First-principles data

[DFT (LDA)] orthorhombic Al4CuRu3 in Cmmm: DOS near E_F (about ±0.2 eV) = 0.299 states/eV per atom
[PET-OMat-S (machine-learned potential)] orthorhombic Al6CoRu4Fe in Amm2 (remark: not the ground state): mean atomic volume = 13 Å³ per atom
[mBJ] cubic tribarium tungstate in Fm-3m (remark: doubtful): hole effective mass m_h* harmonically averaged over directions = 3.175 m0
[DFT (LDA)] trigonal Y3PSb2 in P-3m1, +1.5% biaxial (0001) strain at constant perpendicular cell length: DOS near E_F (about ±0.2 eV) = 0.167 states/eV per atom
[v2-sregTM] NaCa3Ta4N8 in R-3m, +1.5% uniaxial strain along [11-20]: DOS near E_F (about ±0.4 eV) = 0.311 states/eV per atom
[PET-OMat-S (machine-learned potential)] tetragonal Bi5AlBa2 in I4mm: enthalpy of formation = -0.4 eV per atom
[r2SCAN+rVV10] monoclinic Sn5Se2I6 in C2/m: mass per unit volume = 5.467 g/cm³, nearest-neighbor distance averaged over all atoms = 2.989 Å, length of lattice vector a = 14.21 Å, b-axis lattice constant = 4.398 Å, c-axis lattice parameter = 14.86 Å, conventional unit cell angle β = 98.09 degrees
[DFT (r2SCAN)] cubic AlCoNbLi in F-43m, -2.4% strain applied along the [110] axis: computed energy band gap = 0.6 eV
[DFT (r2SCAN)] A15 IrNb3, -2.4% (111) biaxial strain: length of lattice vector a = 5.110 Å, mass per unit volume = 11.74 g/cm³, nearest-neighbor distance averaged over all atoms = 2.620 Å, minimum distance from Nb to its nearest neighbors = 2.555 Å, d_max from Nb to its first coordination shell = 3.212 Å, out-of-plane strain ε_⊥ for the (111) orientation = 2.538 %; vs lab value: unstrained IrNb3 (A15, Pm-3n): a = 5.131 Å (298 K); unstrained IrNb3 (Pm-3n): density 11.52 g/cm³
[DFT-PBEsol] rhombohedral AlScYLaO6 in R3, +1.6% biaxial (0001) strain at constant perpendicular cell length: frequency of the lowest Γ-point optical mode (negative values denote imaginary frequencies) = 106.2 cm⁻¹, direction-averaged optical dielectric constant = 4.706, static refractive index n(0) averaged over directions = 2.169, optical anisotropy Δn (n_e − n_o) = -0.108
[DFT-PBEsol] trigonal BiGaRbH in P3m1: enthalpy of formation = -0.3 eV per atom
[DFT (r2SCAN)] orthorhombic C4H6N2Te2Ge in Pmmn (remark: doubtful): hole effective mass m_h* harmonically averaged over directions = 1.413 m0
[PBEsol+D3(BJ)] tetragonal Na2CsSbSe4 in I-42m, +0.8% strain applied along the [100] axis: hole effective mass m_h* harmonically averaged over directions = 1.673 m0
[EV93] tetragonal AgFe8 in I4/mmm, -3.6% (001) biaxial strain: net magnetization = 2.3 Bohr magnetons per atom
[SCAN] monoclinic RuNbTa2Zr2 in C2/m: DOS near E_F (about ±0.2 eV) = 0.774 states/eV per atom
[r2SCAN+rVV10] orthorhombic AlInSe3 in Cmc21, -1.5% (010) biaxial strain: computed energy band gap = 1.8 eV
[DFT (r2SCAN)] monoclinic Cr3Mo2C2 in C2/m: enthalpy of formation = 0.0 eV per atom
[SevenNet-0 (machine-learned potential)] monoclinic BiSn3Ni4 in Cm (remark: without LO-TO splitting): top zone-centre optical mode = 196 cm⁻¹
[DFT-PBEsol] trigonal GaCoKF6 in P312: maximum spin magnetic moment on a single atom = 2.611 μ_B
[r2SCAN0] rhombohedral sodium indate in R-3m, uniaxial [1-100] strain of -2.4%, laterally clamped: computed smallest direct gap = 4.893 eV; vs lab value: unstrained NaInO2 (rhombohedral delafossite, R-3m): band gap 3.9 eV (powder, diffuse reflectance spectroscopy)
[PET-OMat-S (machine-learned potential)] rhombohedral manganese germanium nitride in R-3m (remark: not the ground state): enthalpy of formation = 0.0 eV per atom
[DFT-PBEsol] PuAl2 in P6/mmm (remark: not the ground state): average v_F = 2.088 10⁵ m/s, spin polarisation in the vicinity of the Fermi level = 62.31 %, isotropic shear modulus μ (Hill approximation) = 54.04 GPa, VRH Young's modulus = 128.0 GPa, C11 = 168.6 GPa, C12 = 39.24 GPa
[SOGGA] Mg5ZnS2Te4 in P3m1: hole effective mass m_h* harmonically averaged over directions = 0.459 m0, isotropic shear modulus μ (Hill approximation) = 13.62 GPa, VRH Young's modulus = 37.02 GPa, C11 = 67.13 GPa, C12 = 33.13 GPa
[DFT (r2SCAN)] NiAs-type aluminium arsenide, +2% strain applied along the [0001] axis (remark: doubtful): energy difference ΔE with respect to the unstrained lattice = 2.527 meV/atom